Computed values

Formula  Symmetry  Case  Theory  Remark  Result  experiment
BaTiNi<sub>2</sub>Sb<sub>2</sub>  R3m, no. 160  -2% uniaxial strain along [0001]  DFT (PBE)  -  DOS within ~0.2 eV of E<sub>F</sub> 0.357 states/eV per atom  -
FePd  R-3m  -1% biaxial strain in the (10-10) plane  DFT (PBE)  -  ε<sub>zz</sub> (z normal to the (10-10) plane) 0.965 %  -
Ni7Al2Ga2  P-6m2  -  DFT (PBE)  -  mass density 7.309 g/cm³; average nearest-neighbour interatomic distance 2.377 Å; a 4.010 Å; unit-cell parameter c 9.857 Å; mean Ga-site bond distance (CN = 10) 2.537 Å  -
ZrTiV2Co4Si4  Pm  -2% biaxial strain in the (001) plane  PET-OMat-S (machine-learned potential)  -  strain energy per atom 9.727 meV atom⁻¹; ⟨σ<sub>∥</sub>⟩ (tension positive) -6.163 GPa  -
Co<sub>2</sub>NCl  P3m1, no. 156  -  DFT (PBE)  doubtful  net magnetic moment μ 0.3 μ_B/atom  -
SnSiO4  Cmmm  -1% uniaxial strain along [100]  DFT-LDA  -  strain energy per atom 1.387 meV atom⁻¹; uniaxial normal stress (compression negative) -4.380 GPa  -
Sc2GaAlO6  R3  -  MS2  -  volume per atom 10 Å3/atom  -
lonsdaleite germanium  -  -1.6% biaxial strain in the (10-10) plane  PBE0  -  calculated E<sub>g</sub> 0.4 eV  -
GeSi<sub>3</sub>O<sub>8</sub>  C2/m, no. 12  +2% biaxial strain in the (100) plane, other dimensions held  PET-MAD-S 1.6 (machine-learned potential)  -  strain energy per atom 14.32 meV atom⁻¹; ⟨σ<sub>∥</sub>⟩ (tension positive) 13.44 GPa  -
C14 Laves phase TiFe<sub>2</sub>  P6<sub>3</sub>/mmc, no. 194  +1% uniaxial strain along [11-20]  DFT (PBEsol)  -  volume per atom 12 Å3/atom  unstrained TiFe2 (P63/mmc): volume = 13.00 Å³/atom (diffraction)
monoclinic aluminum orthoniobate  -  +3% biaxial strain in the (100) plane  DFT (PBE)  doubtful  electron band mass 1.35 mₑ  -
GaAlAs<sub>2</sub>  Cm, no. 8  -0.8% uniaxial strain along [100]  DFT (PBEsol)  -  electron band mass 0.07 mₑ  -
FeB-type hafnium monosilicide  Pnma, no. 62  -  r2SCAN meta-GGA  -  DOS within ~0.2 eV of E<sub>F</sub> 0.197 states/eV per atom  -
GeSi2O6  C2  +1% biaxial strain in the (100) plane  DFT (PBE)  -  strain energy per atom 0.594 meV atom⁻¹; ⟨σ<sub>∥</sub>⟩ (tension positive) 0.889 GPa  -
MoSSe  -  two-dimensional (2D) nanosheet  WC  doubtful  electron affinity 4.3 eV  -
MgZn4O5  C2/m  +2.25% uniaxial strain along [001], other dimensions held  PBEsol+D3(BJ)  -  calculated lowest direct bandgap 1.528 eV  Zn0.8Mg0.2O (alloy, Fm-3m): smallest direct gap = 4.73 eV (film, abstract says band gap)